DFT (PBEsol) predicts that ScBa2Cu3O7 (space group Pmmm) has a ΔHf of -1.8 eV atom⁻¹.

rev-vdW-DF2 gives triclinic ordered TaWSe3.5Te0.5 (space group P1, triclinic) (remark: doubtful: it includes the strain energy of another functional's geometry) a ΔHf of -0.6 eV atom⁻¹.

DFT (PBE) gives tetragonal C1 P4 Zr4 (space group I4/mmm, tetragonal) (remark: doubtful: it includes the strain energy of another functional's geometry) a ΔHf of -0.6 eV atom⁻¹.

DFT (r2SCAN) gives an atomically thin sheet of S1 Se1 Ta1 (remark: doubtful: it includes the strain energy of another functional's geometry) a ΔHf of -1.1 eV atom⁻¹.

PET-MAD-S 1.6 (machine-learned potential) gives LaYPt4Ge4 (space group P4mm) a ΔHf of -1.0 eV atom⁻¹.

rev-vdW-DF2 gives trigonal I1 Mn2 P1 (space group P3m1, trigonal) (remark: not the ground state) a ΔHf of 0.1 eV atom⁻¹.

revPBE gives monoclinic Co1 Pd1 Pt2 Si4 (space group Pm, monoclinic) a ΔHf of -0.6 eV atom⁻¹.

DFT (PBE) predicts that monoclinic Ag2 Ta1 Ti1 (space group P2/m, monoclinic) has a ΔHf of 0.2 eV atom⁻¹.

r²SCAN+rVV10 gives orthorhombic Ni1 O2 (space group Cmcm, orthorhombic) a ΔHf of -0.7 eV atom⁻¹.

WC gives tetragonal Li2 O6 Pb1 W1 (space group P4/m, tetragonal) (remark: doubtful: it includes the strain energy of another functional's geometry) a ΔHf of -1.7 eV atom⁻¹.

DFT (PBE) gives rhombohedral Ca1 Hg1 Mg2 Te4 (space group R3m, rhombohedral) a ΔHf of -0.8 eV atom⁻¹.

DFT-LDA predicts that LiCrS2 (space group C2/m) (remark: doubtful: it includes the strain energy of another functional's geometry) has a ΔHf of -1.2 eV atom⁻¹.

DFT (PBEsol) predicts that tetragonal Lu2 Mg1 O4 (space group I4/mmm, tetragonal) has a ΔHf of -3.1 eV atom⁻¹.

DFT (PBEsol) gives tetragonal Nb2 O5 (space group I4/mmm, tetragonal) a ΔHf of -2.7 eV atom⁻¹. In experiments on Nb2 O5 (phase not stated), the formation enthalpy is -1901 kJ/mol (298 K).

DFT (PBEsol) predicts that LaSc2AlO6 (space group R32) (remark: doubtful: it includes the strain energy of another functional's geometry) has a ΔHf of -3.2 eV atom⁻¹.

DFT (PBEsol) gives rhombohedral K1 Nb1 Se3 (space group R3m, rhombohedral) a ΔHf of -0.7 eV atom⁻¹.

MACE-MPA-0 (machine-learned potential) predicts that monoclinic Ge4 Ir1 Ni1 Pd2 (space group Pm, monoclinic) has a ΔHf of -0.4 eV atom⁻¹.

DFT (PBE) gives trigonal ordered HgSe0.5Te0.5 (space group P3m1, trigonal) (remark: doubtful: it includes the strain energy of another functional's geometry) a ΔHf of -0.1 eV atom⁻¹.

rVV10 predicts that orthorhombic Co1 Si1 W1 (space group Pnma, orthorhombic) has a ΔHf of -0.3 eV atom⁻¹.

DFT (PBE) predicts that SrSi2 (space group I4/mmm) has a ΔHf of 0.1 eV atom⁻¹. In experiments on SrSi2 (I41/amd), the formation enthalpy is -120.9 kJ/mol, or -0.4177 eV/atom (298 K, Knudsen effusion mass spectrometry and weight loss).

PET-OMat-S (machine-learned potential) predicts that trigonal C3 Ge3 Si2 (space group P3m1, trigonal) (remark: doubtful: it includes the strain energy of another functional's geometry) has a ΔHf of 0.3 eV atom⁻¹.

DFT (PBEsol) gives SnHf2SiO8 (space group Immm) a ΔHf of -2.9 eV atom⁻¹.

PET-MAD-S 1.6 (machine-learned potential) gives trigonal Al1 In5 P6 (space group P3m1, trigonal) a ΔHf of -0.4 eV atom⁻¹.

r²SCAN+D3(BJ) gives orthorhombic Mo1 Re1 S8 Ta2 (space group Pmm2, orthorhombic) a ΔHf of -1.0 eV atom⁻¹.

DFT-LDA gives orthorhombic Ga1 Mg1 O4 Sc1 (space group Imma, orthorhombic) (remark: doubtful: it includes the strain energy of another functional's geometry) a ΔHf of -3.0 eV atom⁻¹.

SevenNet-l3i5 (machine-learned potential) gives Mn6IrFeN2 (space group Fm-3m) a ΔHf of -0.1 eV atom⁻¹.

PET-OMat-S (machine-learned potential) predicts that TiRuNiSi2 (space group I-4m2) has a ΔHf of -0.6 eV atom⁻¹.

PET-OMat-S (machine-learned potential) predicts that monoclinic Ag3 Co2 Pd1 Sn2 (space group Pm, monoclinic) has a ΔHf of 0.1 eV atom⁻¹.

DFT (PBE) gives orthorhombic ordered ZrSi0.5Ge0.5 (space group Immm, orthorhombic) a ΔHf of -0.6 eV atom⁻¹.

MACE-MPA-0 (machine-learned potential) gives rhombohedral Ni3 Pd1 Si4 (space group R3, rhombohedral) a ΔHf of -0.4 eV atom⁻¹.

DFT (PBE) predicts that KLaRuO4 (space group I4mm) has a ΔHf of -1.9 eV atom⁻¹.

MACE-MPA-0 (machine-learned potential) gives monoclinic Bi1 Se1 (space group P21/c, monoclinic) (remark: doubtful: it includes the strain energy of another functional's geometry) a ΔHf of -0.2 eV atom⁻¹. Experiment gives Bi1 Se1 (P-3m1) a formation enthalpy of -46.1 kJ/mol (298.15 K).